| compound | space group | case | measured | functional | result |
|---|---|---|---|---|---|
| Cr₃MnIn₂ | P4mm, tetragonal | - | - | MACE-MPA-0 (machine-learned potential) | shear modulus (VRH average) 59.64 GPa; E_Hill 145.6 GPa; single-crystal elastic constant C11 160.1 GPa; single-crystal elastic constant C12 50.08 GPa; single-crystal elastic constant C13 61.99 GPa; single-crystal elastic constant C33 118.0 GPa |
| PdZnF₄ | I4̄, tetragonal | - | - | PET-OMat-S (machine-learned potential) | bulk modulus 13 GPa |
| Al₂SiS | I4̄2d, tetragonal | - | - | DFT (r2SCAN) | atomic volume 21.6 A^3/atom |
| Y₅Te | P4/mmm, tetragonal | - | - | PET-OMat-S (machine-learned potential) | lowest Γ-point phonon frequency excluding acoustic modes (imaginary reported as negative) 46.13 cm⁻¹ |
| B₇NSb₆ | I4̄m2, tetragonal | - | - | DFT (r2SCAN) | average DOS within approximately ±0.4 eV of the Fermi level 0.058 states/eV per atom |
| In₃Pt₂ | C2/m, monoclinic | - | - | DFT (r2SCAN) | average DOS within approximately ±0.4 eV of the Fermi level 0.218 states/eV per atom; maximum zone-centre vibrational frequency of the computational cell 186.9 cm⁻¹ |
| Mn₂GeS₄ | I4̄2m, tetragonal | - | Mn2GeS4 (orthorhombic, Pnma): ordered moment 4.7 μB (for Mn, 4.2 K) | TASK | largest on-site spin moment 4.216 μB |
| α-germanium(II) telluride | - | +2% uniaxial strain along [11-20] | unstrained GeTe (R3m): density 6.14 g/cm³; unstrained GeTe (rhombohedral distorted rocksalt, R3m): a = 4.165, c = 10.67 Å (309 K, hexagonal setting, neutron powder diffraction) | DFT (r2SCAN) | a 4.192 Å; c 10.95 Å; D_calc 5.911 g/cm^3; mean NN distance 2.801 Å; minimum first-shell coordination distance d_min of Ge 2.801 Å; distance from Ge to its farthest first-shell neighbor 3.309 Å |